KYS2 [R-3m, No. 166] by HSE06 hybrid DFT -> calculated energy gap 3.29 eV; vs lab value: KYS2 (R-3m): band gap 4.01 eV (doped, band edge in photoluminescence excitation)
moissanite-6H (carborundum) by an optimally tuned hybrid -> calculated energy gap 3.24 eV; vs lab value: band gap 3.02 eV (6H, 298 K)
Rh3Pt [I4/mmm] by r2SCAN meta-GGA -> formation energy -0.02 eV atom⁻¹
Co2TiSi [Fm-3m] by r2SCAN meta-GGA -> mean E_vac for a set of vacancies 1.39 eV